Calculated properties

Within r²SCAN0, orthorhombic perovskite strontium hafnate in Pnma is found to have a unit-cell edge length a of 5.775 Å, a lattice parameter b of 8.136 Å and a c-axis lattice parameter of 5.747 Å. In experiments on it, a = 4.069 Å (perovskite, pseudocubic cell, on the paper's own axes).
Within r²SCANh, gallium antimonide is found to have a calculated E_g^dir of 0.90 eV. Experimentally, it has a band gap of 0.7 eV (zincblende, 300 K).
Within revPBE+D3, orthoferrite SmFeO3 in Pnma (remark: 4f levels left out) is found to have a calculated E_g^dir of 0.67 eV. Experimentally, it has an optical gap of 2.06 eV.
Within PET-OMATPES (a learned potential that was trained on r²SCAN), at its own relaxed structure and not DFT's, B33 HfPt is found to have a formation energy per atom of -1.24 eV per atom. Experimentally, it has a formation enthalpy of -226 kJ/mol (experimental value quoted from Gachon et al.).
Within r²SCAN+D4, rhodium is found to have a unit-cell edge length a of 3.788 Å. Experimentally, it has a = 3.796 Å (fcc, 293 K).
Within HSEsol, cubic iron disulfide is found to have a calculated electronic band gap of 2.45 eV.
brannerite-type magnesium metavanadate was studied in DFT-r2SCAN, where its formation energy per atom equals -2.63 eV per atom. When MgV2O6 (C2/m) is measured, the formation enthalpy is -2202 kJ/mol, or -2.536 eV/atom (298 K).
Within revPBE, thorium(IV) nitride in R3̄m is found to have a cell volume per atom of 17.3 Å³ per atom. In experiments on Th3N4 (R-3m), the volume is 16.94 Å³/atom (diffraction).
Within LC-ωPBE, alpha-cobalt(II) iodide (on the r2SCAN+U+rVV10 structure) is found to have a calculated E_g^dir of 7.57 eV.
tetragonal lanthanum dicarbide (on the r2SCAN structure) was studied in RPA, where its formation energy per atom equals -0.28 eV per atom. When it is measured, the formation enthalpy is -17 kcal/mol (298 K).
Li₂EuGeS₄ in I4̄2m was studied in HSEsol, where its spin moment of europium equals 6.91 μB.
Within r²SCAN+rVV10, Ti2CS in P63/mmc is found to have a compression modulus of 193 GPa. As measured, Ti2CS (P63/mmc) has a bulk modulus of 191 GPa (powder, 298 K, high-pressure XRD).
Within CAM-B3LYP, BSb in F-43m (on the r2SCAN structure) is found to have a calculated electronic band gap of 3.87 eV.
Within DD-RSH-CAM with spin-orbit coupling, Rb3Sb2Br9 in P-3m1 (on the r2SCAN+rVV10 structure) is found to have a calculated electronic band gap of 2.94 eV. Experimentally, it has an optical gap of 2.48 eV.
rubidium hexafluorozirconate in P3̄m1 was studied in DFT-HSE06, where its formation energy per atom equals -3.55 eV per atom.
Within DFT-PBE, Pd2Si in P-62m is found to have a c-axis lattice parameter of 3.528 Å. In experiments on Pd2Si (P-62m), a = 6.528, c = 3.437 Å (Fe2P type (C22), Si-rich limit).